First-principles data

Compound; Space group; System; experimental value; Method; Result
C14H12O8S4; P-1; +3.6% uniaxial strain along [100]; C14H12O8S4 (P-1): a = 6.867, b = 7.878, c = 8.434 Å (single crystal, 100 K, single-crystal X-ray diffraction, on the paper's own axes); r2SCAN+D3(BJ); "cell length a 7.105 Å; b 7.666 Å; c 8.345 Å; crystal density 1.708 g cm⁻³; nearest-neighbor distance averaged over all atoms 1.249 Å; shortest H–neighbor distance in the first coordination shell 1.086 Å"
Sr3Sc2O7; I4/mmm, no. 139; (001) biaxial strain, ε = +1.5%; -; r2SCAN meta-GGA; "cell length a 4.162 Å; c 20.63 Å; crystal density 4.318 g cm⁻³; nearest-neighbor distance averaged over all atoms 2.200 Å; shortest O–neighbor distance in the first coordination shell 2.059 Å; longest O–neighbour distance in the first coordination sphere 2.082 Å"
AgCuCdSiTe4; I-4, no. 82; (001) biaxial strain, ε = +0.8%; -; HSE06 hybrid DFT; "cell length a 6.309 Å; c 12.10 Å; crystal density 5.669 g cm⁻³; nearest-neighbor distance averaged over all atoms 2.621 Å; shortest Ag–neighbor distance in the first coordination shell 2.782 Å; longest Ag–neighbour distance in the first coordination sphere 2.782 Å"
Sr2OTe; P4/nmm, no. 129; P = 8 GPa; -; HSE06 hybrid DFT; "cell length a 4.597 Å; c 9.067 Å; crystal density 5.526 g cm⁻³; nearest-neighbor distance averaged over all atoms 2.561 Å; shortest Sr–neighbor distance in the first coordination shell 2.294 Å; longest Sr–neighbour distance in the first coordination sphere 2.430 Å"